Simulation summary

In the lab, Cr1 Fe2 Si1 (Fm-3m) shows a saturation moment per atom of 0.525 μB (polycrystal, 5 K, SQUID magnetometry). With PBE, we obtain for Cr1 Fe2 Si1 (Fm3̄m) a net moment of 0.00 μB/atom.
Calculations on O8 Sn1 Zr3 (P2) with r2SCAN yield a calculated band gap of 4.17 eV.
With PBE, we obtain for B1 C1 Li2 (R3m) a volume of 10.0 Å³/atom.
With a thermal average over PBEsol's bands (fitted to HSE06's, with spin-orbit coupling), we obtain for Au1 Ba2 Bi1 (Fm3̄m) (carriers: holes) a holes' conductivity mass on HSE06's bands of 0.202 mₑ.
Calculations on C2 Li4 N2 Zn1 (P6̄m2) with r2SCAN yield a net moment of 0.00 μB/atom.
As measured, Cl1 H1 (Cmc21) has a volume of 19.77 Å³/atom (diffraction). With r2SCAN+rVV10, we obtain for Cl1 H1 (P2₁3) a volume of 18.4 Å³/atom.
With PBEsol, quasi-harmonic to first order, we obtain for Nb2Ni7Ga5 (P-3m1) a mean linear thermal expansion at 300 K by PBEsol of 13.0 10⁻⁶/K, a mean linear thermal expansion from 300 to 1000 K by PBEsol of 13.7 10⁻⁶/K, a mean Grüneisen parameter at 300 K by PBEsol of 2.32 and a thermal pressure coefficient at 300 K by PBEsol of 7.23 MPa/K.
With r2SCAN+rVV10, from the Fermi surface, we obtain for B3 Ni1 Ti1 W2 (Cmcm) a mean plasma frequency of 3.79 eV.
Calculations on Zn2GeO4 (P4122) with r2SCAN yield a holes' distance to the next band at their edge of 0.00 eV, an electrons' least distance to the next band, among the states near their edge of 2.72 eV, a holes' least distance to the next band, among the states near their edge of 0.00 eV, a distance from the electrons' edge to the other spin's of 0.00 eV and a distance from the holes' edge to the other spin's of 0.00 eV.
Calculations on PdSi3P4 (I-42m) with r2SCAN+rVV10 yield a lowest optical vibration of 103 cm⁻¹ and a highest vibration at Γ, with the longitudinal shift of 523 cm⁻¹.
Calculations on WO2Cl2 (Imm2) with an independent-particle absorption spectrum (r2SCAN+D4, shifted to HSE06's gap) yield a photon energy at which absorption reaches 1 per μm of 2.89 eV, an electronic permittivity by independent particles of 4.87, a long-wave birefringence by independent particles of 0.356, a long-wave refractive index by independent particles of 2.21 and a calculated height of the onset of absorption above the band gap of 0.00 eV.
With r2SCAN, we obtain for Na2 S4 Si1 Zn1 (I4̄) a net moment of 0.00 μB/atom.
With r2SCAN+rVV10, we obtain for Cl1 Cu1 Se1 Te1 (P2₁/c) a mean electron mass of 1.02 m_e.
With HSE06, we obtain for B3 Cd4 O10 Y1 (Cm) a calculated band gap of 3.75 eV.
Calculations on Ba1 In2 Po4 (I422) with r2SCAN+rVV10 yield a net moment of 0.00 μB/atom.
Calculations on P2 Rh2 Sr1 (I4/mmm) with a learned potential yield a height above the crystal of the lowest other structure that a search finds, as a learned potential, and not DFT, relaxes both of -37 meV per atom.